Relaxed structures from a DFT study of 2H-MoS2 (P63/mmc) with Cl on 1.56% of the S sites (5.8×10²⁰ cm⁻³); bulk layered crystal, periodic array of neutral dopants, at the undoped r2SCAN+rVV10 lattice

They can include metastable forms, forms that only their symmetry keeps from distorting, and reference structures, such as a clean host or a free molecule. Many lattices were held, and may come from another functional.

A doped cell (1 Cl, 32 Mo and 63 S atoms, net moment 1 μB), relaxed in r2SCAN+rVV10 on the undoped crystal's lattice:
96
Lattice="0 0 -12.4361 6.3464 -10.9923 0 -6.3464 -10.9923 0" pbc="T T T"
S 0 -18.32 -10.89
S -1.587 -15.571 -10.887
S 1.587 -15.571 -10.888
S -3.172 -12.824 -10.886
S -0.001 -12.824 -10.886
S 3.172 -12.825 -10.888
S -4.76 -10.076 -10.889
S -1.586 -10.077 -10.886
S 1.585 -10.077 -10.887
S 4.759 -10.077 -10.89
S -3.172 -7.327 -10.887
S -0.001 -7.328 -10.886
S 3.172 -7.327 -10.889
S -1.587 -4.58 -10.886
S 1.586 -4.58 -10.886
S 0 -1.833 -10.887
Mo -0.001 -20.152 -9.332
Mo -1.587 -17.404 -9.331
Mo 1.587 -17.404 -9.331
Mo -3.174 -14.656 -9.328
Mo 0 -14.656 -9.328
Mo 3.173 -14.656 -9.328
Mo -4.76 -11.908 -9.33
Mo -1.587 -11.908 -9.327
Mo 1.586 -11.908 -9.328
Mo 4.759 -11.909 -9.331
Mo -3.173 -9.16 -9.33
Mo -0.001 -9.16 -9.328
Mo 3.172 -9.16 -9.331
Mo -1.587 -6.412 -9.327
Mo 1.586 -6.412 -9.328
Mo 0 -3.664 -9.327
S 0 -18.318 -7.776
S -1.587 -15.573 -7.771
S 1.586 -15.573 -7.771
S -3.174 -12.824 -7.769
S 0 -12.824 -7.769
S 3.173 -12.824 -7.771
S -4.76 -10.076 -7.774
S -1.588 -10.076 -7.769
S 1.587 -10.076 -7.771
S 4.758 -10.078 -7.776
S -3.175 -7.329 -7.77
S 0 -7.328 -7.769
S 3.174 -7.329 -7.772
S -1.587 -4.58 -7.769
S 1.586 -4.58 -7.769
S 0 -1.831 -7.77
Cl -0.108 -20.09 -4.86
S -1.602 -17.383 -4.676
S 1.598 -17.394 -4.673
S -3.178 -14.651 -4.663
S 3.176 -14.658 -4.669
S -0.004 -14.649 -4.67
S -1.591 -11.906 -4.652
S 1.579 -11.909 -4.67
S 4.757 -11.923 -4.673
S -0.007 -9.159 -4.663
S 3.146 -9.158 -4.676
S -1.586 -6.416 -4.663
S 1.586 -6.412 -4.662
S 0.003 -3.663 -4.663
S -4.753 -11.897 -4.645
S -3.18 -9.172 -4.645
Mo -0.008 -18.299 -3.138
Mo -1.589 -15.569 -3.11
Mo 1.584 -15.57 -3.116
Mo -3.172 -12.833 -3.093
Mo 0 -12.825 -3.105
Mo 3.169 -12.823 -3.116
Mo -1.578 -10.073 -3.093
Mo 1.583 -10.076 -3.11
Mo 4.737 -10.08 -3.138
Mo -3.176 -7.328 -3.106
Mo 0.002 -7.33 -3.103
Mo 3.179 -7.332 -3.111
Mo -1.584 -4.582 -3.108
Mo 1.589 -4.581 -3.103
Mo -0.002 -1.83 -3.106
Mo -4.702 -10.11 -3.028
S 0.002 -20.154 -1.601
S -1.57 -17.408 -1.558
S 1.57 -17.405 -1.563
S 0.002 -14.658 -1.551
S 3.171 -14.655 -1.555
S 1.589 -11.909 -1.551
S 4.752 -11.894 -1.563
S 3.185 -9.173 -1.558
S -3.169 -14.667 -1.54
S -4.753 -11.939 -1.515
S -1.58 -11.912 -1.54
S -3.143 -9.151 -1.515
S 0.011 -9.159 -1.54
S -1.588 -6.41 -1.548
S 1.593 -6.416 -1.548
S -0.003 -3.664 -1.548

A doped cell (1 Cl, 32 Mo and 63 S atoms, net moment 0.9 μB), relaxed in r2SCAN+rVV10 on the undoped crystal's lattice:
96
Lattice="0 0 -12.4361 6.3464 -10.9923 0 -6.3464 -10.9923 0" pbc="T T T"
S 0 -18.32 -10.889
S -1.587 -15.572 -10.886
S 1.587 -15.572 -10.886
S -3.173 -12.825 -10.886
S 0 -12.824 -10.886
S 3.173 -12.825 -10.886
S -4.759 -10.077 -10.889
S -1.586 -10.076 -10.886
S 1.586 -10.076 -10.886
S 4.759 -10.077 -10.889
S -3.173 -7.328 -10.887
S 0 -7.328 -10.886
S 3.173 -7.328 -10.887
S -1.586 -4.58 -10.886
S 1.586 -4.58 -10.886
S 0 -1.833 -10.887
Mo 0 -20.153 -9.331
Mo -1.587 -17.405 -9.329
Mo 1.587 -17.405 -9.329
Mo -3.174 -14.657 -9.327
Mo 0 -14.656 -9.327
Mo 3.174 -14.657 -9.327
Mo -4.76 -11.908 -9.329
Mo -1.586 -11.908 -9.327
Mo 1.586 -11.908 -9.327
Mo 4.76 -11.908 -9.329
Mo -3.173 -9.16 -9.329
Mo 0 -9.16 -9.327
Mo 3.173 -9.16 -9.329
Mo -1.586 -6.412 -9.327
Mo 1.586 -6.412 -9.327
Mo 0 -3.664 -9.327
S 0 -18.32 -7.772
S -1.587 -15.573 -7.769
S 1.587 -15.573 -7.769
S -3.174 -12.824 -7.769
S 0 -12.824 -7.768
S 3.174 -12.824 -7.769
S -4.759 -10.077 -7.772
S -1.587 -10.076 -7.769
S 1.587 -10.076 -7.769
S 4.759 -10.077 -7.772
S -3.174 -7.329 -7.769
S 0 -7.328 -7.768
S 3.174 -7.329 -7.769
S -1.587 -4.58 -7.768
S 1.587 -4.58 -7.768
S 0 -1.831 -7.769
Cl 0 -20.153 -4.794
S -1.592 -17.391 -4.669
S 1.592 -17.391 -4.669
S -3.175 -14.658 -4.665
S 0 -14.652 -4.666
S 3.175 -14.658 -4.665
S -4.751 -11.92 -4.669
S -1.583 -11.91 -4.666
S 1.583 -11.91 -4.666
S 4.751 -11.92 -4.669
S -3.159 -9.162 -4.669
S 0 -9.158 -4.665
S 3.159 -9.162 -4.669
S -1.589 -6.414 -4.662
S 1.589 -6.414 -4.662
S 0 -3.661 -4.662
Mo 0 -18.28 -3.108
Mo -1.587 -15.57 -3.108
Mo 1.587 -15.57 -3.108
Mo -3.171 -12.826 -3.108
Mo 0 -12.824 -3.107
Mo 3.171 -12.826 -3.108
Mo -4.724 -10.097 -3.108
Mo -1.584 -10.077 -3.108
Mo 1.584 -10.077 -3.108
Mo 4.724 -10.097 -3.108
Mo -3.181 -7.332 -3.107
Mo 0 -7.327 -3.105
Mo 3.181 -7.332 -3.107
Mo -1.585 -4.581 -3.105
Mo 1.585 -4.581 -3.105
Mo 0 -1.824 -3.107
S 0 -20.153 -1.598
S -1.579 -17.399 -1.546
S 1.579 -17.399 -1.546
S -3.172 -14.656 -1.547
S 0 -14.655 -1.548
S 3.172 -14.656 -1.547
S -4.751 -11.905 -1.546
S -1.585 -11.909 -1.548
S 1.585 -11.909 -1.548
S 4.751 -11.905 -1.546
S -3.172 -9.169 -1.546
S 0 -9.162 -1.547
S 3.172 -9.169 -1.546
S -1.591 -6.415 -1.548
S 1.591 -6.415 -1.548
S 0 -3.659 -1.548
